First-principles data

Ru4RhCoAl6 [P4mm] | DFT (PBEsol) | formation energy -0.7 eV atom⁻¹
hexagonal TaMoC₂ [P6̄m2, #187] | MACE-MPA-0 (machine-learned potential) | formation energy -0.2 eV atom⁻¹
triclinic Cd₃Br₄Cl₂ [P1̄, #2] | rev-vdW-DF2 | formation energy -1.1 eV atom⁻¹
tetragonal Ba₃GeO₅ [I4/mcm, #140] | DFT (PBE) (remark: doubtful: it includes the strain energy of another functional's geometry) | formation energy -2.5 eV atom⁻¹
tetragonal Ni₃AuIn₂ [I4mm, #107] | DFT (r2SCAN) (remark: doubtful: it includes the strain energy of another functional's geometry) | formation energy 0.0 eV atom⁻¹
rhombohedral K₂Bi₃Pb [R3̄m, #166] | DFT (PBEsol) (remark: doubtful: the k-mesh, or the interpolation on it, may be too coarse) | formation energy -0.3 eV atom⁻¹
rh-indium oxide | DFT (PBE) (remark: doubtful: it includes the strain energy of another functional's geometry) | formation energy -1.5 eV atom⁻¹; vs experimental value: formation enthalpy -925.92 kJ/mol, or -1.9193 eV/atom (α, 298 K)
SrCaOsH6 [F-43m] | PW91 | formation energy -0.6 eV atom⁻¹
trigonal InGaNAs [P3m1, #156] | PET-OMat-S (machine-learned potential) | formation energy -0.1 eV atom⁻¹
ε-FeSi [P213] | DFT (r2SCAN) (remark: doubtful) | formation energy -0.3 eV atom⁻¹; vs experimental value: formation enthalpy -76.9 kJ/mol, or -0.399 eV/atom (298 K)
monoclinic Sn₂Ge₆S₃Se₅ [Pm, #6], sheet, 1 layer | rev-vdW-DF2 | formation energy -0.3 eV atom⁻¹
monoclinic TaPO [P2₁/c, #14] | DFT (PBE) | formation energy -1.4 eV atom⁻¹
tetragonal Al₂GaBAs₄ [P4̄2m, #111] | DFT (PBE) | formation energy -0.2 eV atom⁻¹
monoclinic Be₂LaYO₅ [Cc, #9] | DFT (PBEsol) | formation energy -3.2 eV atom⁻¹
monoclinic tantalum diarsenide (TaAs₂) [C2/m, #12] | DFT (r2SCAN) | formation energy -0.5 eV atom⁻¹
RhCo [P-6m2] | DFT (PBEsol) | formation energy 0.1 eV atom⁻¹
L12 PdAu₃ [Pm3̄m, #221] | DFT (PBEsol) (remark: doubtful: it includes the strain energy of another functional's geometry) | formation energy 0.0 eV atom⁻¹; vs experimental value: PdAu3 (alloy, Fm-3m): formation enthalpy -32 kJ/mol (298 K, direct reaction calorimetry)
trigonal ordered In₀.₅Ga₀.₅S [P3m1, #156], sheet, 1 layer | MACE-MPA-0+D3(BJ) (machine-learned potential) | formation energy -0.6 eV atom⁻¹
orthorhombic ordered GaP₀.₇₅As₀.₂₅ [Amm2, #38] | PET-MAD-S 1.6+D3(BJ) (machine-learned potential) | formation energy -0.5 eV atom⁻¹
TaNbS4 [P2/m], sheet, 1 layer | PET-MAD-S 1.6 (machine-learned potential) (remark: doubtful: it includes the strain energy of another functional's geometry) | formation energy -1.2 eV atom⁻¹
monoclinic Sn₂Ge₅C [Pm, #6] | AM05 | formation energy 0.5 eV atom⁻¹
Na3Bi [Fm-3m] | DFT (r2SCAN) (remark: doubtful: it includes the strain energy of another functional's geometry) | formation energy -0.5 eV atom⁻¹; vs experimental value: Na3Bi (hexagonal, P63/mmc): formation enthalpy -45.5 kcal/mol (298 K)
monoclinic Na₃LiC₂O₆ [Cm, #8] | DFT (r2SCAN) (remark: doubtful: it includes the strain energy of another functional's geometry) | formation energy -1.9 eV atom⁻¹
In4Se3S [Cm] | r2SCAN+D3(BJ) | formation energy -0.7 eV atom⁻¹